With PBEsol, we obtain for TiRhCoGe (space group R3m) (+1.6% biaxial strain in the (0001) plane) a lattice constant a of 4.274 Å, a lattice constant c of 10.13 Å, a density of 8.771 g/cm³, a mean distance to the nearest neighbour of 2.518 Å, a shortest distance from Co to its first shell of neighbours of 2.493 Å and a longest distance from Co to its first shell of neighbours of 2.622 Å.
Measurements on TiPdGe (Pnma) find a = 6.371, b = 3.857, c = 7.537 Å (X-ray diffraction, on the paper's own axes). Calculations on TiPdGe (space group Pnma) with r2SCAN yield a lattice constant a of 6.402 Å, a lattice constant b of 3.845 Å, a lattice constant c of 7.555 Å, a density of 8.105 g/cm³, a mean distance to the nearest neighbour of 2.524 Å and a shortest distance from Pd to another atom of 2.458 Å.